First-principles data

Formula & Space group & System & experiment & Functional & Remark & Result \\
\hline
rhombohedral ordered Sn$_{0.125}$Si$_{0.375}$Ge$_{0.5}$ & No. 160 & -3.6% biaxial strain parallel to (10$\bar{1}$0) & - & DFT-LDA & - & near-Fermi-level density of states (DOS, window half-width ≈ 0.2 eV) 0.092 states/eV per atom; ⟨σ$_{∥}$⟩ (tension positive) -6.107 GPa \\
trigonal Mg$_{2}$Cd$_{4}$S$_{5}$Se & No. 156 & - & - & PET-OMat-S (machine-learned potential) & - & atomic volume 26 Å^3/atom \\
monoclinic Pt$_{3}$PdGeSi$_{3}$ & No. 6 & - & - & AM05 & - & atomic volume 15 Å^3/atom \\
D022 TiAl3 & I4/mmm & - & shear modulus = 93 GPa (tI8, polycrystal, average of single-crystal constants), Young's modulus = 220 GPa (nanoindentation), C11 = 217.7 GPa (tetragonal, single crystal), C12 = 57.7 GPa (tetragonal, single crystal), C13 = 45.5 GPa (tetragonal, single crystal) & DFT (PBE) & - & near-Fermi-level density of states (DOS, window half-width ≈ 0.2 eV) 0.446 states/eV per atom; G$_{VRH}$ 87.17 GPa; Young's modulus (Voigt–Reuss–Hill average) 205.3 GPa; elastic constant C$_{11}$ 193.3 GPa; elastic constant C$_{12}$ 84.44 GPa; elastic constant C$_{13}$ 46.29 GPa \\
hexagonal ordered Hg$_{0.5}$Zn$_{0.5}$S & No. 186 & +0.75% [1$\bar{1}$00] uniaxial strain & - & Stillinger-Weber (force field) & - & atomic volume 22 Å^3/atom \\
rock salt NaF & - & - & volume = 12.49 Å³/atom (341 K, diffraction) & DFT-LDA & - & atomic volume 12 Å^3/atom \\
rhombohedral ZnNiO$_{2}$ & No. 166 & - & - & DFT (PBE) & - & net magnetization 0.5 μB per atom \\
fcc Cu & - & - & C44 = 75.4 GPa (cubic, single crystal, 298 K), Poisson's ratio = 0.34 (fcc, 293 K), longitudinal speed of sound = 5 km/s (298 K), transverse speed of sound = 2320 m/s (A1 (fcc)), Debye temperature = 344 K (calorimetric, limit T to 0 K) & DFT (PBE) & - & elastic constant C$_{44}$ 86.65 GPa; polycrystalline Poisson's ratio ν (Hill average) 0.337; polycrystalline longitudinal elastic wave velocity v$_{l}$ 4.932 km s⁻¹; S-wave velocity of the polycrystalline material 2.447 km s⁻¹; Debye temperature derived from elastic moduli 358.7 K \\
InGaSb2 & P3m1 & - & - & PET-OMat-S (machine-learned potential) & - & elastic constant C$_{44}$ 17.80 GPa \\
bcc K & - & under an applied pressure of 2 GPa & K (Im-3m) at ambient pressure: volume = 75.62 Å³/atom (diffraction) & DFT (PBE) & - & atomic volume 54 Å^3/atom \\
trigonal LiAg$_{2}$H$_{6}$ & No. 150 & -3% biaxial strain parallel to (10$\bar{1}$0) & - & DFT (PBEsol) & - & near-Fermi-level density of states (DOS, window half-width ≈ 0.2 eV) 0.112 states/eV per atom; strain-induced change in total energy 4.790 meV/atom; ⟨σ$_{∥}$⟩ (tension positive) -2.714 GPa \\
cubic Ir$_{3}$Al & No. 221 & - & - & MS2 & doubtful: it includes the strain energy of another functional's geometry & enthalpy of formation -0.3 eV per atom \\
layered perovskite Sr2MoO4 & I4/mmm & on the lattice of Sr2SnO4 & - & DFT (PBEsol) & doubtful & maximum local spin moment 0.945 Bohr magnetons \\
Ga6BSi2 & P-62m & - & - & DFT (PBE) & - & density 5.414 g/cm³; mean nearest-neighbor separation 2.599 Å; a-axis lattice constant 6.972 Å; lattice constant c 3.536 Å; mean radius of the first coordination shell around the gallium site 2.839 Å \\
zinc blende InP & No. 216 & - & bulk modulus = 71 GPa (from measured elastic constants) & r2SCAN+D4 & - & bulk modulus B$_{0}$ 69 GPa \\
trigonal InScO$_{3}$ & No. 156 & - & - & DFT (PBEsol) & - & calculated band gap 2.2 eV \\
trigonal LiScS$_{2}$ & No. 156 & +2% biaxial strain parallel to (0001) & - & PBE+D3(BJ) & - & a-axis lattice constant 4.005 Å; lattice constant c 17.86 Å; density 2.329 g/cm³; mean nearest-neighbor separation 2.403 Å; d$_{min}$(Sc–first shell) 2.308 Å; largest Sc–ligand distance in the first coordination shell 2.810 Å \\
orthorhombic TaWMo$_{2}$As$_{4}$ & No. 25 & lattice parameters set to TaWMo$_{2}$P$_{4}$ values & - & DFT (r2SCAN) & - & near-Fermi-level density of states (DOS, window half-width ≈ 0.2 eV) 0.418 states/eV per atom \\
monoclinic ordered Ba$_{0.5}$Sr$_{0.5}$TiO$_{3}$ & No. 6 & - & - & DFT (PBE) & doubtful & direction-averaged hole mass m$_{h}$ (harmonic mean) 1.352 m0 \\
rhombohedral Sc$_{4}$YN$_{5}$ & No. 166 & - & - & SCAN & - & calculated direct band gap 1.189 eV \\
orthorhombic ordered Hf$_{0.5}$Ti$_{0.5}$O$_{2}$ & No. 31 & [001]–[010] shear strain: +3.38% & - & DFT (PBE) & doubtful & direction-averaged hole mass m$_{h}$ (harmonic mean) 4.393 m0 \\
cubic LaIr$_{2}$ & No. 227 & -3% biaxial strain parallel to (001) & unstrained LaIr2 (Fd-3m): volume = 18.92 Å³/atom (diffraction) & PET-OMAD-S (machine-learned potential) & - & atomic volume 18 Å^3/atom \\
monoclinic Pb$_{2}$BiTaS$_{6}$ & No. 12 & - & - & DFT (PBE) & - & direction-averaged hole mass m$_{h}$ (harmonic mean) 0.436 m0 \\
TiSnTe4 & P2/m & - & - & PBE+D3(BJ) & - & enthalpy of formation -0.4 eV per atom \\